DFT results

Task: estimate the PBEsol result for NaLiS₂ (sodium lithium sulfide) (P6₃/mmc).
Answer: lattice parameter a 4.133 Å, lattice constant c 10.32 Å, volumetric mass density 2.045 g cm⁻³, average nearest-neighbour interatomic distance 2.423 Å, distance from lithium to the closest atom in its first coordination shell 2.612 Å and distance from Li to its farthest first-shell neighbor 2.612 Å

Q: What does PBEsol give for ZrNbN2 (P-6m2)?
A: The lattice parameter a is 3.042 Å, the lattice constant c is 5.516 Å, the volumetric mass density is 7.969 g cm⁻³, the average nearest-neighbour interatomic distance is 2.215 Å, the distance from zirconium to the closest atom in its first coordination shell is 2.270 Å and the distance from Zr to its farthest first-shell neighbor is 2.270 Å.

Task: estimate the PBEsol result for SmCo2Al3 (P6/mmm) (+1.5% biaxial strain in the (0001) plane).
Answer: lattice parameter a 5.463 Å, lattice constant c 3.721 Å, volumetric mass density 6.028 g cm⁻³, average nearest-neighbour interatomic distance 2.558 Å, distance from cobalt to the closest atom in its first coordination shell 2.439 Å and distance from Co to its farthest first-shell neighbor 2.439 Å

Q: What does rev-vdW-DF2 give for iron monoselenide (P4/nmm) (remark: doubtful)?
A: The lattice parameter a is 3.642 Å, the lattice constant c is 5.470 Å, the volumetric mass density is 6.170 g cm⁻³ and the average nearest-neighbour interatomic distance is 2.300 Å.
As measured, it has a = 3.771, c = 5.52 Å (tetragonal P4/nmm, single crystal, 300 K, X-ray diffraction) and a density of 6.7 g/cm³ (300 K).